DFT results

At the r2SCAN meta-GGA level, KMn(CO3)F [P-6c2, hexagonal] shows a largest atomic moment of 4.16 μB, a magnetisation of 0.00 T and a lead of parallel spins over the best other order of -23 meV per magnetic atom.
At the r2SCANh level, cubic silver metaniobate shows a volume of 12.3 Å³/atom. Measurements on AgNbO3 (Pbcm) find a volume of 12.15 Å³/atom (292 K, diffraction).
At the DFT (PBE) level, Ca2PrPbN [P4/mmm, tetragonal] shows a volume of 24.7 Å³/atom.
According to DFT (PBE), Sr3H2Br4 [P2_1/m, monoclinic] (no spin) has a volume of 27.4 Å³/atom.
According to DFT (PBE), CaTaB4 [P6/mmm, hexagonal] has a shear modulus of 186.2 GPa and a Young's modulus of 422 GPa.
According to r2SCAN+rVV10, Ra3As2S8 [P2_1/c, monoclinic] has a density of 4.93 g/cm³, an energy above competing phases of -40 meV/atom and a cohesive energy of 4.05 eV/atom.
According to r2SCAN meta-GGA, NaTl2CuCl5 [C2/c, monoclinic] has a largest atomic moment of 0.55 μB, a magnetisation of 0.05 T and a lead of parallel spins over the best other order of 1 meV per magnetic atom.
At the r2SCAN+rVV10 level, KZnN [P63/mmc] shows a density of 4.06 g/cm³ and a cohesive energy of 2.53 eV/atom.
At the r2SCAN+rVV10 level, Li2Fe5S8 [P2, monoclinic] shows a net magnetic moment of 0.27 μB/atom.
According to r2SCAN+U, Cs2AgFeBr6 [Fm-3m] has a volume of 31.7 Å³/atom.
According to r2SCANh, LiCaTaS4 [I-4, tetragonal] has a volume of 23.6 Å³/atom.
According to HSE06 hybrid DFT, Cs2AgCuO2 [C2/m, monoclinic] has a calculated least direct gap of 2.38 eV.
According to DFT (PBE), Mn3Si [Fm-3m] has a net magnetic moment of 0.25 μB/atom.
According to r2SCAN meta-GGA, MgIrZn2 [I4/mmm, tetragonal] has a net magnetic moment of 0.00 μB/atom.
At the r2SCAN meta-GGA level, La2IrSi [Cmc2_1, orthorhombic] shows a net magnetic moment of 0.00 μB/atom.
At the r2SCAN+rVV10 level, LaTh2C2 [P-3m1, trigonal] shows a formation energy of -0.28 eV/atom.
At the HSE06 hybrid DFT level, K2NaAgF6 [Fm-3m, cubic] shows a largest atomic moment of 1.03 μB, a magnetisation of 0.00 T and a lead of parallel spins over the best other order of -3 meV per magnetic atom.
According to r2SCAN+U, Cs2KFeF6 [Fm-3m] has a density of 4.26 g/cm³ and an energy above competing phases of -58 meV/atom.
At the r2SCAN+U+rVV10 level, MnTi2I6 [P-3m1, trigonal] shows a formation energy of -0.96 eV/atom.
At the r2SCAN meta-GGA level, KTlU2O6 [Fm-3m] shows a bulk modulus of 147 GPa.
At the r2SCAN+U level, LiCr2AsO6 [R3] shows a formation energy of -2.05 eV/atom.
According to r2SCANh, CsLuS2 [R-3m] has a volume of 27.8 Å³/atom.
According to DFT (PBE), Lu2W3O12 (lutetium tungstate) [P-4, tetragonal] has a volume of 21.4 Å³/atom.
According to r2SCAN meta-GGA, LuMgNi2P2 [P63/mmc] has a volume of 15.1 Å³/atom.
At the r2SCAN+rVV10 level, monoclinic lithium hexachloroindate shows a density of 2.82 g/cm³, an energy above competing phases of 21 meV/atom and a cohesive energy of 3.38 eV/atom.
According to r2SCAN meta-GGA, ScRh2Al [P4/mmm, tetragonal] has a formation energy of -1.11 eV/atom.
According to r2SCAN+U, TlCrCl3 [I4/mcm] has a largest atomic moment of 3.47 μB, a magnetisation of 0.37 T and a lead of parallel spins over the best other order of 8.4 meV per magnetic atom.
At the DFT (PBE) level, La2UBi3 [C2/m, monoclinic] shows a net magnetic moment of 0.00 μB/atom.
According to DFT (PBE), BaY(BO3)(CO3) [P2_1/m, monoclinic] has a net magnetic moment of 0.00 μB/atom.
According to DFT (PBE), Mg2ZnAs2 [Cmc2_1, orthorhombic] has a calculated least direct gap of 0.76 eV.
At the DFT (PBE) level, Fe2O2(CO3) [Cmm2, orthorhombic] shows a largest atomic moment of 3.12 μB, a magnetisation of 0.00 T and a lead of parallel spins over the best other order of -666 meV per magnetic atom.
At the HSE06 hybrid DFT level, Rb3AcF6 [P2_1/c, monoclinic] shows a calculated band gap of 7.65 eV.